When ordered GaP0.5As0.5 [P3m1] (-0.8% [0001] uniaxial strain) is calculated with PET-OMat-S+D3(BJ) (machine-learned potential), the volume is 21.4 Å³/atom.
We ran r2SCAN+rVV10 on demicheleite-(Br) (bismuth sulfide bromide) (+2.4% [010] uniaxial strain) and found that its volume is 27.5 Å³/atom. In the lab, unstrained BiSBr (Pnma) shows a volume of 26.00 Å³/atom (diffraction).
When silver tantalate (AgTaO3) [R-3c] (+1.5% [1-100] uniaxial strain) is calculated with LDA, the calculated smallest direct gap is 1.747 eV.
When ordered Hf0.25Ti0.75O2 [P2] (+2% [001] uniaxial strain) is calculated with GFN1-xTB (tight binding), the energy relative to the unstrained cell is 2.325 meV/atom and the uniaxial stress, positive in tension is 3.774 GPa.
When Sn2AuIn [Fm-3m] is calculated with SCAN (remark: doubtful), the density of states within about 0.2 eV of the Fermi level is 0.409 states/eV per atom and the mean Fermi velocity is 8.131 10⁵ m/s.
We ran LDA on RuCo2NiSi8 [Cmmm] (+1% biaxial strain parallel to (001)) and found that its density of states within about 0.4 eV of the Fermi level is 0.349 states/eV per atom.
We ran EAM (force field) on WMo3 [P2/m] (-3% biaxial strain in the (001) plane) and found that its energy relative to the unstrained cell is 44.70 meV/atom and its mean in-plane stress, positive in tension is -15.48 GPa.
When LaAlSi [I41md] (+2% biaxial strain parallel to (001)) is calculated with PBEsol+D3(BJ), the volume is 22.1 Å³/atom.
When 2H-tungsten(IV) selenide is calculated with rev-vdW-DF2, the volume is 20.6 Å³/atom. When WSe2 (P63/mmc) is measured, the volume is 20.15 Å³/atom (diffraction).
When Ta3VW2N6 [Pmm2] (+3% biaxial strain parallel to (001)) is calculated with r2SCAN, the volume is 10.7 Å³/atom.
When SnGeSTe [R3m] (-3.6% (0001) biaxial strain, out-of-plane dimension fixed) is calculated with rev-vdW-DF2 (remark: without LO-TO splitting), the highest zone-center phonon frequency is 209 cm-1.
When Ni3CuSn2 [P-6m2] is calculated with LDA, the volume is 13.4 Å³/atom.